Computed values

DFT-r2SCAN gives PtAlO4 (platinum aluminum oxide) (Cmmm) a compression modulus of 238 GPa.
r2SCAN+rVV10 predicts that HgBeTe2 (mercury beryllium telluride) (I-42d) has a compression modulus of 51 GPa.
DFT-r2SCAN predicts that Sc4Hf8Ta4C15 (P2/m) has a compression modulus of 228 GPa.
As measured, CaF2 (Fm-3m) has a bulk modulus of 88 GPa (cubic, polycrystal, 293 K). DFT-r2SCAN gives cubic calcium fluoride a compression modulus of 90 GPa.
DFT-r2SCAN gives NiOs15As32 (nickel osmium arsenide) (C2/m) a compression modulus of 175 GPa.
In the lab, Ho2Ti2O7 (Fd-3m) shows a bulk modulus of 213 GPa (high-pressure X-ray diffraction). DFT-r2SCAN gives Ho2Ti2O7 (Fd-3m) a compression modulus of 210 GPa.
DFT-r2SCAN gives intermetallic Mg2Ti3Pt23 (Pmmm) a compression modulus of 244 GPa.
DFT-r2SCAN predicts that Ca2Hg3CdO6 (calcium mercury cadmium oxide) (P-3m1) has a compression modulus of 82 GPa.
DFT-r2SCAN gives intermetallic MgPdSn (F-43m) a compression modulus of 87 GPa.
r2SCAN+rVV10 predicts that MgZnBeTe3 (P31) has a compression modulus of 49 GPa.
r2SCAN+rVV10 gives MgZnGaSbN4 (Pc) a compression modulus of 155 GPa.
r2SCAN+rVV10 predicts that KTaMo2Se6 (potassium tantalum molybdenum selenide) (P-62m) has a compression modulus of 39 GPa.
DFT-r2SCAN gives Ag2BiCu4O8 (Cmmm) a compression modulus of 112 GPa.
DFT-r2SCAN gives Ni20InSn2B6 (nickel indium tin boride) (Fm-3m) a compression modulus of 230 GPa.
DFT-r2SCAN predicts that YNi6Si6 (yttrium nickel silicide) (P-4b2) has a compression modulus of 183 GPa.
DFT-r2SCAN predicts that intermetallic PaPd5Hg2 (P4/mmm) has a compression modulus of 137 GPa.
r2SCAN+rVV10 gives Ag3S (silver sulfide) (P-31m) a compression modulus of 82 GPa.
r2SCAN+rVV10 gives NaGaGeSe4 (I-4) a compression modulus of 24 GPa.
DFT-r2SCAN gives ThVB2 (thorium vanadium boride) (Pnma) a compression modulus of 129 GPa.
DFT-r2SCAN gives Be12CON6 (R-3) a compression modulus of 193 GPa.
r2SCAN+rVV10 gives Na3Nb2O4 (P-3m1) a compression modulus of 108 GPa.
DFT-r2SCAN predicts that Rb17Sc3In16Hf2O40 (Pm) has a compression modulus of 90 GPa.
r2SCAN+rVV10 gives LuY3S6 (lutetium yttrium sulfide) (P21/m) a compression modulus of 89 GPa.
DFT-PBEsol predicts that Ti5N4 (I4/m) has a compression modulus of 245 GPa.